First-principles data

* 2H-tungsten ditelluride: hybrid DFT (HSE06) theoretical band gap 1.3 eV [observed: WTe2 (1T' monolayer, Pmn21): band gap = 0.06 eV (monolayer, film, ARPES)]